orthorhombic MgPbTi2O6 (space group Pmm2, orthorhombic) by PET-OMat-S (machine-learned potential) → volume 14 Å³ per atom
B3 magnesium telluride by PBEsol → volume 33 Å³ per atom [observed: MgTe (P63mc): volume 32.42 Å³/atom (diffraction)]
rhombohedral AuIrTe2 (space group R-3m, rhombohedral) by LDA → volume 27 Å³ per atom
orthorhombic LaPd4Cu (space group Cmmm, orthorhombic) by PET-OMat-S (machine-learned potential) → volume 18 Å³ per atom
tetragonal Rb2ZnCl2Br2 (space group I4/mmm, tetragonal) by r²SCAN+rVV10 → volume 29 Å³ per atom
orthorhombic Pb3GeO (space group Imma, orthorhombic) by MACE-MPA-0 (machine-learned potential) → volume 25 Å³ per atom
trigonal GaBNP (space group P3m1, trigonal), -3.6% isotropic strain within the (0001) plane by PET-OMat-S (machine-learned potential) → volume 11 Å³ per atom
hexagonal Ag3Al5 (space group P-6m2, hexagonal) by r2SCAN → volume 16 Å³ per atom
tetragonal SrCu2Te2 (space group I4/mmm, tetragonal) by HSE12s+SOC → volume 25 Å³ per atom
orthorhombic VRuPtAu (space group Pmmm, orthorhombic) by SOGGA → volume 14 Å³ per atom
tetragonal LaYAgCu (space group P4mm, tetragonal) by SCAN+rVV10 → volume 23 Å³ per atom
K2NiF4-type dicalcium silicate, +2.4% [110] uniaxial strain by MACE-MPA-0+D3(BJ) (machine-learned potential) → volume 11 Å³ per atom [observed: unstrained Ca2SiO4 (P21/c): volume 12.32 Å³/atom (diffraction)]